Calculated properties

ordered MoS0.75Te1.25, free-standing 2D crystal by DFT-PBE => density of states within about 0.4 eV of the Fermi level 0.342 states/eV per atom
orthorhombic tridymite (SiO2) (space group C2221), (110) surface, 13.2 Å film by HSE06@PBE => calculated smallest direct gap 3.543 eV; vs measured: bulk SiO2 (P42/mnm): optical gap 8.75 eV (single crystal, 290 K, optical absorption threshold)
Heusler Ni2MnSn (space group Fm-3m, cubic) by PET-OMat-S (machine-learned potential) => formation energy -0.20 eV/atom; vs measured: formation enthalpy -119 kJ/mol (give or take 0.03, by high-temperature direct reaction calorimetry)
RbNa3Mg4F12 (space group Im-3m, cubic) by SevenNet-0 (machine-learned potential) => formation energy -3.18 eV/atom
ZrCo2 (space group Fd-3m, cubic), neutral nitrogen at an interstitial site, 24-atom cell by DFT-PBEsol => density of states within about 0.4 eV of the Fermi level 1.147 states/eV per atom, net spin moment of the cell 0.018 μB, largest spin moment on one atom 0.004 μB
Ac4O4Br3Cl (space group I4mm) by DFT (r2SCAN) => hole mass (harmonic mean over directions) 0.847 m_e, highest zone-centre vibration of the computed cell 486.0 cm⁻¹, energy of mixing from AcOCl and AcOBr in the P4/nmm structure 4.319 meV/atom
InGaSeTe (space group R3m), sheet, 1 layer by r2SCAN+D3(BJ) (remark: doubtful) => mean electron effective mass 0.17 m_e
Pt3Se4Te2 (space group P3m1, trigonal), free-standing 2D crystal, 2 layers by PBE+D3(BJ) => mean distance to the nearest neighbour 2.581 Å, height between the outermost atoms 27.24 Å, mean spacing of the layers 14.69 Å
ordered LaMg0.5Zn0.5 (space group P4/mmm, tetragonal) by DFT-PBE => volume 28.8 Å³/atom
Al3InP2Sb2 (space group Cm, monoclinic), (010) facet, 6.3 Å film by DFT (r2SCAN) => calculated smallest direct gap 0.579 eV
Pb3SnO4 (space group Pm, monoclinic) by PBE+D3(BJ) => lattice constant a 5.577 Å, lattice constant b 4.655 Å, lattice constant c 5.834 Å, density 8.862 g/cm³, mean distance to the nearest neighbour 2.210 Å, β of the conventional cell 95.68 °
CdI2-type MgCl2, free-standing 2D crystal, 1 layer by DFT (LDA) => ionization energy 8.40 eV
ordered CdSe0.5Te0.5 (space group R3m, rhombohedral), under -2.4% of biaxial strain in the (0001) plane ({111} on the underlying cubic axes) by DFT-PBEsol => lattice constant a 4.343 Å
CdPbSSe (space group R3m, rhombohedral), neutral sulfur vacancy, 28-atom cell, from the pure elements by TPSS (remark: doubtful: it includes the strain energy of another functional's geometry) => formation energy 2.20 eV
ordered Ta0.5Nb0.5N (space group P-6m2, hexagonal) by DFT (LDA) => density of states within about 0.4 eV of the Fermi level 0.095 states/eV per atom
W2MoS5Se, neutral tungsten vacancy (next to 5 S and 1 Se) in a sheet, 27-atom cell by DFT-PBE (remark: doubtful) => ionization energy 5.54 eV